Task: estimate the r2SCAN result for VTiHf2O8 (space group Pmm2, No. 25) ([010] axis strained uniaxially by -1.6%).
Answer: mean atomic volume 12.4 Å³ per atom

Task: estimate the PET-OMat-S (machine-learned potential) result for Al4CO4 (space group Cmc2_1, No. 36) (under biaxial strain of -1% in the (001) plane).
Answer: mean atomic volume 12.5 Å³ per atom
Experiment gives unstrained Al4CO4 (Cmc21) a volume of 12.46 Å³/atom (diffraction).

Q: What does WC give for PbCa3Se4 (space group P4/mmm, No. 123)?
A: The mean atomic volume is 26.3 Å³ per atom.

Task: estimate the PBEsol result for Ga3PAsSb (space group P3m1, No. 156).
Answer: mean atomic volume 23.7 Å³ per atom